{"formula": "Mo1 Nb2 S2 Se4", "sg": "P3m1, trigonal", "case": "uniaxially strained by +2.4% along [11-20]", "xc": "rev-vdW-DF2", "lattice parameter along the a axis [Å]": 3.349, "cell length c [Å]": 19.53, "density ρ [g/cm^3]": 5.704, "average nearest-neighbor distance [Å]": 2.536, "shortest center-to-vertex distance in the S coordination polyhedron [Å]": 2.444, "first-shell S bond distance (max.) [Å]": 2.473}
{"formula": "Al5 Ir6 Li1", "sg": "Cmmm, orthorhombic", "xc": "r2SCAN", "lattice parameter along the a axis [Å]": 4.203, "lattice constant b [Å]": 12.61, "cell length c [Å]": 5.968, "density ρ [g/cm^3]": 13.61, "average nearest-neighbor distance [Å]": 2.559, "shortest center-to-vertex distance in the Li coordination polyhedron [Å]": 2.583}
{"formula": "Sr2Lu2O5", "sg": "P4/mmm", "xc": "HSE06", "lattice parameter along the a axis [Å]": 4.245, "cell length c [Å]": 8.053, "density ρ [g/cm^3]": 6.924, "average nearest-neighbor distance [Å]": 2.272}
{"formula": "GeSiO4", "sg": "C2221", "case": "+1% biaxial strain in the (010) plane", "xc": "PBEsol", "lattice parameter along the a axis [Å]": 7.146, "lattice constant b [Å]": 7.062, "cell length c [Å]": 7.084, "density ρ [g/cm^3]": 3.060, "average nearest-neighbor distance [Å]": 1.649, "shortest center-to-vertex distance in the O coordination polyhedron [Å]": 1.630}
{"formula": "C9H8INO2S", "sg": "P-1", "case": "at 6 GPa", "xc": "r2SCAN+D3(BJ)", "lattice parameter along the a axis [Å]": 3.951, "lattice constant b [Å]": 8.585, "cell length c [Å]": 12.65, "density ρ [g/cm^3]": 2.563, "average nearest-neighbor distance [Å]": 1.239, "shortest center-to-vertex distance in the H coordination polyhedron [Å]": 1.081, "expt.": "C9H8INO2S (P-1): a = 4.313, b = 9.435, c = 13.821 Å (298 K, on the paper's own axes)"}
{"formula": "ordered Hg0.8Zn0.2Se0.2Te0.8", "sg": "I-4m2, tetragonal", "xc": "r2SCAN", "lattice parameter along the a axis [Å]": 4.529, "cell length c [Å]": 32.07, "density ρ [g/cm^3]": 7.356, "average nearest-neighbor distance [Å]": 2.748, "shortest center-to-vertex distance in the Te coordination polyhedron [Å]": 2.680, "first-shell Te bond distance (max.) [Å]": 2.838}
{"formula": "Ca1 O3 Sn1", "sg": "P4/mbm, tetragonal", "xc": "r2SCAN", "lattice parameter along the a axis [Å]": 5.568, "cell length c [Å]": 4.073, "density ρ [g/cm^3]": 5.440, "average nearest-neighbor distance [Å]": 2.128, "expt.": "Ca1 O3 Sn1 (perovskite type, Pnma): density 5.572 g/cm³ (X-ray cell volume)"}
{"formula": "Hf1 O6 Si2", "sg": "C222, orthorhombic", "case": "P = 5 GPa", "xc": "r2SCAN", "lattice parameter along the a axis [Å]": 5.098, "lattice constant b [Å]": 9.600, "cell length c [Å]": 5.906, "density ρ [g/cm^3]": 3.800, "average nearest-neighbor distance [Å]": 1.634, "mean distance between the hafnium site and the 4 closest atoms [Å]": 1.912}
{"formula": "orthorhombic KNbO3", "xc": "PBEsol", "lattice parameter along the a axis [Å]": 3.961, "lattice constant b [Å]": 5.680, "cell length c [Å]": 5.698, "density ρ [g/cm^3]": 4.663, "average nearest-neighbor distance [Å]": 2.075, "expt.": "a = 3.971, b = 5.697, c = 5.72 Å (diffraction, on the paper's own axes), density 4.62 g/cm³ (distorted perovskite)"}
{"formula": "FrCu3S2", "sg": "P-3m1", "xc": "PBEsol", "lattice parameter along the a axis [Å]": 5.281, "cell length c [Å]": 6.741, "density ρ [g/cm^3]": 4.873, "average nearest-neighbor distance [Å]": 2.388}
{"formula": "Ag1 P1 Se1", "sg": "Pnma, orthorhombic", "case": "(001) plane strained biaxially by +1.6%", "xc": "r2SCAN", "lattice parameter along the a axis [Å]": 12.61, "lattice constant b [Å]": 3.710, "cell length c [Å]": 5.908, "density ρ [g/cm^3]": 5.234, "average nearest-neighbor distance [Å]": 2.294, "shortest center-to-vertex distance in the P coordination polyhedron [Å]": 2.240}
{"formula": "Ga1 Mn8", "sg": "I4/mmm, tetragonal", "xc": "r2SCAN", "lattice parameter along the a axis [Å]": 7.441, "cell length c [Å]": 3.530, "density ρ [g/cm^3]": 8.651, "average nearest-neighbor distance [Å]": 2.355}
{"formula": "Ir2 O6 Sr1", "sg": "P-31m, trigonal", "xc": "r2SCAN", "lattice parameter along the a axis [Å]": 5.305, "cell length c [Å]": 5.200, "density ρ [g/cm^3]": 7.442, "average nearest-neighbor distance [Å]": 2.030, "shortest center-to-vertex distance in the O coordination polyhedron [Å]": 1.967, "first-shell O bond distance (max.) [Å]": 1.967}
{"formula": "Nb4 Pt1 Ru5", "sg": "C2/m, monoclinic", "xc": "r2SCAN", "lattice parameter along the a axis [Å]": 14.40, "lattice constant b [Å]": 4.170, "cell length c [Å]": 5.473, "density ρ [g/cm^3]": 11.47, "average nearest-neighbor distance [Å]": 2.638, "lattice angle β of the conventional cell [deg]": 109.1}
{"formula": "Mg6Te5Se", "sg": "C2/m", "xc": "HSE06", "lattice parameter along the a axis [Å]": 7.168, "lattice constant b [Å]": 12.42, "cell length c [Å]": 7.160, "density ρ [g/cm^3]": 4.769, "average nearest-neighbor distance [Å]": 2.853, "lattice angle β of the conventional cell [deg]": 109.5}
{"formula": "Ti3InN", "sg": "Pm-3m", "case": "+2.4% biaxial strain in the (111) plane", "xc": "r2SCAN", "lattice parameter along the a axis [Å]": 4.217, "density ρ [g/cm^3]": 6.043, "average nearest-neighbor distance [Å]": 2.273, "shortest center-to-vertex distance in the Ti coordination polyhedron [Å]": 2.108, "first-shell Ti bond distance (max.) [Å]": 2.108, "relative change in the (111) interplanar spacing [%]": -2.797, "expt.": "unstrained Ti3InN (cubic, Pm-3m): density 6.15 g/cm³ (X-ray density); unstrained Ti3InN (perovskite, Pm-3m): a = 4.19 Å"}